Within r²SCAN, La2C2N4O (C2/c) is found to have an a of 13.52 Å, a unit-cell edge length b of 6.254 Å, a lattice parameter c of 6.103 Å, a density of 4.973 g/cm³, a nearest-neighbor distance averaged over all atoms of 1.623 Å and an angle β between the conventional lattice vectors a and c of 104.7 deg. When La2C2N4O (C2/c) is measured, a = 13.53, b = 6.25, c = 6.102 Å (single crystal, single-crystal X-ray diffraction, on the paper's own axes). Within PBE0, Ge4SSe2Te (#160) is found to have a computed electronic band gap of 1.09 eV. HgGaF5 (#71) was studied in PBEsol, where its computed electronic band gap equals 1.95 eV. Within r²SCAN, Ga5Al3As8 (R3m) (R3m order with 25% unlike pairs) is found to have a ΔE relative to the R3m ordered structure (38% unlike pairs) of -0.662 meV/atom. Within PET-OMat-S (machine-learned potential), Cr3Rh4 (#139) (+3% biaxial strain in the (001) plane) is found to have an E_strain of 20.69 meV/atom and an average in-plane stress (tensile positive) of 7.413 GPa. Ga5PAs4 (#44) (+3% biaxial strain in the (001) plane) was studied in LDA, where its V/N equals 22.5 A^3/atom. Within HSE06, SrGeH6 (#166) is found to have an elastic stiffness constant C33 of 140.3 GPa, an elastic stiffness constant C44 of 13.51 GPa, a Poisson's ratio from the Hill-averaged bulk and shear moduli of 0.257, a speed of sound (longitudinal, polycrystalline) of 4.608 km s⁻¹, a transverse sound velocity v_t of the polycrystalline aggregate of 2.636 km s⁻¹ and a Debye temperature (elastic) of 400.1 K. KBe2BO3Cl2 (#155) was studied in PBEsol, where its harmonic average of the effective mass of holes over crystal directions equals 1.963 m_e. C2H6Hg2O6S2 (#15) was studied in r2SCAN+D4 (remark: doubtful), where its harmonic average of the effective mass of holes over crystal directions equals 1.213 m_e. Within PBEsol, Mn3Sn2 (#62) (-1.5% biaxial strain in the (001) plane) is found to have an a of 7.148 Å, a unit-cell edge length b of 5.197 Å, a lattice parameter c of 8.341 Å, a density of 8.622 g/cm³, a nearest-neighbor distance averaged over all atoms of 2.544 Å and a d_min(Sn–first shell) of 2.565 Å. As measured, Mn3Sn2 (Pnma) has a = 7.555, b = 5.499, c = 8.584 Å (X-ray powder diffraction, on the paper's own axes). Ir3Pd (#59) was studied in PBEsol+SOC, where its computed electronic band gap equals 0.00 eV. AgTe2O5 (#15) was studied in TM, where its DOS within ~0.4 eV of E_F equals 0.247 states/eV per atom. Within PET-OMAD-S (machine-learned potential), wurtzite HgS (#186) is found to have an enthalpy of formation of -0.19 eV per atom. Experimentally, HgS (α (cinnabar), P3121) has a formation enthalpy of -58.2 kJ/mol (298 K). Within rVV10, NbWSe4 (#6) is found to have a V/N of 22.0 A^3/atom. MnAlBSnO6 (#146) was studied in PET-OMat-S (machine-learned potential) (remark: without LO-TO splitting), where its maximum zone-center phonon frequency (no LO-TO splitting) equals 1035 cm-1. Within r²SCAN, HfTa2VC3 (R3m) is found to have a V/N of 12.1 A^3/atom. Mo3C2 (#127) was studied in r2SCAN+rVV10, where its V/N equals 11.0 A^3/atom. Within GW (G0W0 from r2SCAN), OsTlCl6 (R-3m) is found to have a computed electronic band gap of 2.16 eV. SrCuO2 (Cmcm) (+2% uniaxial strain along [010]) was studied in HSE06 (remark: doubtful), where its computed electronic band gap equals 0.39 eV. Measurements on unstrained SrCuO2 (Cmcm) find a band gap of 1.42 eV (single crystal, 300 K, polarized absorption). Within r2SCAN+rVV10, RuI3 (#193) (+4.5% shear strain between [0001] and [1-100]) is found to have a DOS within ~0.2 eV of E_F of 0.961 states/eV per atom. Within PET-MAD-S 1.6 (machine-learned potential), Sn3Ge2 (#8) is found to have a V/N of 24.1 A^3/atom. Au3I2ClBr6 (#12) was studied in revTPSS (remark: doubtful: it includes the strain energy of another functional's geometry), where its enthalpy of formation equals 0.03 eV per atom. Within LDA, Cr2Ir2Co2GaSi (#115) is found to have a speed of sound (longitudinal, polycrystalline) of 5.431 km s⁻¹, a transverse sound velocity v_t of the polycrystalline aggregate of 2.396 km s⁻¹ and a Debye temperature (elastic) of 351.2 K. Within PET-OMat-S (machine-learned potential), Pb4CdS2Se3 (#166) is found to have a V/N of 27.5 A^3/atom. Within PBEsol, Mg2CuHg3O6 (C2/m) is found to have a DOS within ~0.4 eV of E_F of 0.240 states/eV per atom, a spin polarization near E_F of -80.86 % and a maximum atom-resolved spin moment of 0.614 μB. Within r2SCAN+rVV10, Ba2CoZnN (P4/mmm) is found to have a DOS within ~0.2 eV of E_F of 0.536 states/eV per atom. Within GLLB-SC, Ba3SSe2 (#71) (+4.5% shear strain between [001] and [100]) (remark: doubtful) is found to have an electron effective mass of 0.45 m_e. IrCo5Ni (#65) (+1% biaxial strain in the (100) plane) was studied in PBEsol, where its DOS within ~0.4 eV of E_F equals 1.263 states/eV per atom, its spin polarization near E_F equals -36.20 %, its maximum atom-resolved spin moment equals 1.703 μB, its E_strain equals 2.087 meV/atom and its average in-plane stress (tensile positive) equals 2.952 GPa. Within r2SCAN+D3(BJ), SnZr2Se3Te2S (#8) is found to have a density of 5.452 g/cm³, a nearest-neighbor distance averaged over all atoms of 2.685 Å, an a of 14.49 Å, a unit-cell edge length b of 3.823 Å, a lattice parameter c of 9.491 Å and an angle β between the conventional lattice vectors a and c of 107.0 deg. Within GAM, Hg4ZnSeTe4 (R3m) (-0.5% uniaxial strain along [0001]) is found to have a V/N of 36.4 A^3/atom. CoPd4Ni2Cu (#99) (+2% biaxial strain in the (001) plane, other dimensions held) was studied in HSE06 (remark: doubtful: it relaxed to a cell whose proportions differ from the given one's by over 8%), where its computed electronic band gap equals 0.00 eV. Within r2SCAN+D3(BJ), TiSTe (#156) (+3.6% biaxial strain in the (0001) plane, other dimensions held) is found to have a nearest-neighbor distance averaged over all atoms of 2.560 Å, a d_min(Te–first shell) of 2.816 Å and a longest Te–neighbour distance in the first coordination sphere of 2.817 Å.